First-principles data

HSE06@PBE run on W3MoTe8 (P-6m2), uniaxially strained by +2.4% along [11-20], zero transverse strain finished: calculated band gap = 1.1 eV
HSE06@PBE run on WMoSe4, isolated sheet finished: calculated band gap = 2.0 eV
DFT (PBE) run on TiTaSe2Te2 (Pm) finished: mean distance from the Ta site to its 6 nearest neighbours = 2.706 Å
PET-OMAD-S (machine-learned potential) run on HfNb4N5 (I4/mmm), at 6 GPa finished: volume = 11 Å³/atom
PBE+D3 run on Au2CuIn3Sn6 (P3m1), biaxially strained by +1.6% in the (0001) plane, cell otherwise fixed finished: density of states within about 0.4 eV of the Fermi level = 0.460 states/eV per atom
DFT (PBEsol) run on InAl2Sb3 (Cm) finished: mean distance from the Sb site to its 4 nearest neighbours = 2.721 Å
DFT (PBEsol) run on InAlO3 (Pm-3m), on the lattice of LaAlO3 finished: density of states within about 0.2 eV of the Fermi level = 0.285 states/eV per atom
PBE+D3(BJ) run on W2V2Se7Te (P3m1) finished: density = 7.939 g/cm³, mean distance to the nearest neighbour = 2.525 Å, lattice constant a = 3.315 Å, lattice constant c = 25.27 Å, mean distance from the V site to its 6 nearest neighbours = 2.485 Å
SCAN run on Ga2NP (P-4m2), uniaxial strain ∥ [100]: -2.4% finished: energy relative to the unstrained cell = 4.337 meV/atom, uniaxial stress, positive in tension = -4.156 GPa
DFT (PBE) run on CsCl-type LiPb finished: elastic constant C44 = 14.71 GPa, Poisson's ratio (Hill average) = 0.340, longitudinal speed of sound in a polycrystal = 2.489 km/s, transverse speed of sound in a polycrystal = 1.225 km/s, elastic Debye temperature = 144.8 K
RPBE run on TiTaRuPt (Pmmm) finished: energy of formation = -0.6 eV/atom
DFT (PBEsol) run on Pb2TiHfO6 (P4/mmm) finished: volume = 13 Å³/atom
DFT (PBE) run on TiVO3 (R3c), -1.6% biaxial strain in the (11-20) plane (remark: doubtful) finished: energy relative to the unstrained cell = 0.941 meV/atom
DFT (PBEsol) run on Ni8CN (P4/mmm), moments aligned ferromagnetically (remark: doubtful: it includes the strain energy of another functional's geometry) finished: energy of formation = 0.1 eV/atom
DFT (PBEsol) run on MgMnS2 (Cm) (remark: not the ground state) finished: largest spin moment on one atom = 4.226 μB
PET-OMat-S (machine-learned potential) run on ScF3 (scandium fluoride) (R-3c) finished: volume = 17 Å³/atom; vs measured: ScF3 (Pm-3m): volume 16.15 Å³/atom (300 K, diffraction)
WC run on PtGe (platinum monogermanide) (F-43m) finished: density of states within about 0.2 eV of the Fermi level = 0.426 states/eV per atom, mean Fermi velocity = 9.435 10⁵ m/s
SevenNet-l3i5 (machine-learned potential) run on infinite-layer CaCuO2 finished: energy of formation = -1.8 eV/atom
DFT (PBEsol) run on TiRu2Ag (P4/mmm) finished: energy of formation = 0.0 eV/atom
DFT (r2SCAN) run on SnGeS3Se (P1) finished: volume = 28 Å³/atom
DFT (PBE) run on Fe2Ta4S5Se5 (Cm), spins ferromagnetic finished: density of states within about 0.4 eV of the Fermi level = 0.379 states/eV per atom, spin polarisation near the Fermi level = -3.39 %, largest spin moment on one atom = 0.978 μB
DFT (PBEsol) run on Fe2PtNi (P2/m) finished: energy of formation = -0.1 eV/atom
HSE03 run on TiVO4 (Imm2) finished: net moment = 0.2 μB/atom
SevenNet-0+D3(BJ) (machine-learned potential) run on Ba3HfSn2O9 (P4/mmm) finished: shear modulus (Hill average) = 90.35 GPa, Young's modulus (Hill average) = 225.4 GPa, Poisson's ratio (Hill average) = 0.247, longitudinal speed of sound in a polycrystal = 6.016 km/s, transverse speed of sound in a polycrystal = 3.487 km/s, elastic Debye temperature = 472.7 K